Simulation summary

Crystal & Space group & Method & Volume [Å^3/atom] & experiment \\
\hline
EuPO4 & P21/c & AM05 & 12.0 & volume = 11.57 Å³/atom (diffraction) \\
Ni3P & I-4 & r2SCAN, at 300 K with vibrations & 10.8 & volume = 10.98 Å³/atom (diffraction) \\
K$_2$B$_4$O$_7$ & P$\bar{1}$ & PBE0 & 12.1 & volume = 11.92 Å³/atom (diffraction) \\
cryolite (Na$_3$AlF$_6$) & - & hybrid DFT (HSE06) & 11.8 & volume = 11.74 Å³/atom (diffraction) \\
C14 ScMn$_2$ & - & HSE06+D3 & 18.2 & - \\
spinel CuV$_2$S$_4$ & - & HSEsol & 16.8 & - \\
Heusler Ni$_2$NbGa & - & vdW-DF2 & 14.4 & - \\
KTP-type TlTiO(PO$_4$) & - & B3LYP & 14.3 & volume = 13.72 Å³/atom (293 K, diffraction) \\
defect chalcopyrite ZnIn$_2$Te$_4$ & - & DFT (r2SCAN) & 34.4 & - \\
antifluorite Li$_2$Se & Fm$\bar{3}$m & rVV10 & 18.1 & volume = 18.05 Å³/atom (diffraction) \\
Y2Mo4O15 & P21/c & vdW-DF-cx & 15.8 & volume = 15.79 Å³/atom (293 K, diffraction) \\
tetragonal CsAuCl$_3$ perovskite & I4/mmm & DFT (PBEsol) & 29.1 & volume = 30.49 Å³/atom (diffraction) \\